DFT results

1. GaRh2Ta (space group I4/mmm): HSE electronic density of states near the Fermi level (within about 0.2 eV) 0.126 states/eV per atom, Hill-averaged shear modulus GH 100.8 GPa, Hill-averaged Young's modulus 266.4 GPa, C11 323.5 GPa, C12 221.0 GPa, C13 184.4 GPa
2. orthorhombic CuTe: LDA (remark: doubtful) electronic density of states near the Fermi level (within about 0.2 eV) 0.326 states/eV per atom
3. Ag4Co (space group I4/m): AM05 electronic density of states near the Fermi level (within about 0.2 eV) 0.910 states/eV per atom, spin polarization P close to the Fermi level -69.42 %, largest on-site spin moment 1.731 μ_B
4. Fe3Si (space group Fm-3m): r2SCAN+SOC electronic density of states near the Fermi level (within about 0.2 eV) 0.743 states/eV per atom, largest on-site spin moment 2.603 μ_B, maximum on-site orbital magnetic moment (absolute value) 0.052 μ_B [measured: ordered moment 2.4 μB (for Fe)]
5. P (space group P2/m): HSE06+D3(BJ) electronic density of states near the Fermi level (within about 0.2 eV) 0.004 states/eV per atom
6. Mg2ZrPd (space group P4/mmm): HSE12 electronic density of states near the Fermi level (within about 0.2 eV) 0.674 states/eV per atom
7. Cd2ScPd2 (space group C2/m): r²SCAN electronic density of states near the Fermi level (within about 0.2 eV) 0.446 states/eV per atom
8. CuPtZr4 (space group I422): rev-vdW-DF2 electronic density of states near the Fermi level (within about 0.2 eV) 1.066 states/eV per atom
9. PtAu2Zn (space group P4/mmm), on the lattice of NiAu2Zn: HSE electronic density of states near the Fermi level (within about 0.2 eV) 0.151 states/eV per atom
10. AlCoHf4 (space group I422): rVV10 electronic density of states near the Fermi level (within about 0.2 eV) 1.005 states/eV per atom
11. CuHfZr2 (space group P4/mmm), (001) plane strained biaxially by -0.8%: r2SCAN+SOC electronic density of states near the Fermi level (within about 0.2 eV) 0.695 states/eV per atom, mean Fermi speed 2.803 10⁵ m/s, strain energy per atom 1.022 meV per atom, average in-plane normal stress (+ tensile, − compressive) -1.160 GPa
12. AgCIrY2 (space group P4/mmm): HSE electronic density of states near the Fermi level (within about 0.2 eV) 0.277 states/eV per atom, Hill-averaged shear modulus GH 65.47 GPa, Hill-averaged Young's modulus 166.7 GPa, C11 215.0 GPa, C12 35.02 GPa, C13 55.71 GPa